InAl4As4Sb (#160) by DFT-HSE06 => calculated smallest direct gap 1.354 eV
ZnCdSSe (Cm), at 1.5 GPa by DFT-r2SCAN => calculated smallest direct gap 1.651 eV [expt.: Cd0.5Zn0.5S0.5Se0.5 (wurtzite, P63mc): band gap 2.43 eV (film, 300 K, optical transmission)]
Sr2YNbO6 (#12) by SCAN0 => calculated smallest direct gap 5.998 eV [expt.: Sr2YNbO6 (P21/c): band gap 3.9 eV (powder, diffuse reflectance)]
TlCdRhCl6 (#149), +1% biaxial strain in the (10-10) plane by HISS+SOC => calculated smallest direct gap 4.040 eV, energy relative to the unstrained cell 0.543 meV/atom, mean in-plane stress, positive in tension 0.301 GPa
AgAlS2 (R-3m) by HLE17 => calculated smallest direct gap 2.729 eV [expt.: AgAlS2 (chalcopyrite, I-42d): band gap 3.13 eV]
scheelite-type ScVO4 (#88) by r2SCANh => calculated smallest direct gap 3.725 eV [expt.: ScVO4 (I41/amd): optical gap 3.49 eV (77 K, lowest band of the luminescence excitation spectrum)]
Cd4MgSe5 (#119), on the lattice of Cd4MgS5 by DFT-r2SCAN => calculated smallest direct gap 1.703 eV
MgZn2S2Te (#44), -2.4% uniaxial strain along [100], other dimensions held by GLLB-SC => calculated smallest direct gap 2.297 eV
AgAlTe2 (I-42d), +1.6% uniaxial strain along [110], other dimensions held by DFT-r2SCAN => calculated smallest direct gap 1.626 eV [expt.: unstrained AgAlTe2 (I-42d): band gap 2.27 eV (300 K, room-temperature measurement quoted from Tell et al.)]
LiLa2AuO2Te2 (#115) by HISS+SOC => calculated smallest direct gap 2.300 eV
InGa2AlP4 (#111) by DFT-HSE06 => calculated smallest direct gap 2.285 eV
BaScCuS3 (#63) by DFT-HSE06 => calculated smallest direct gap 1.999 eV [expt.: optical gap 2.06 eV (at an unstated temperature, by diffuse reflectance, on a powder)]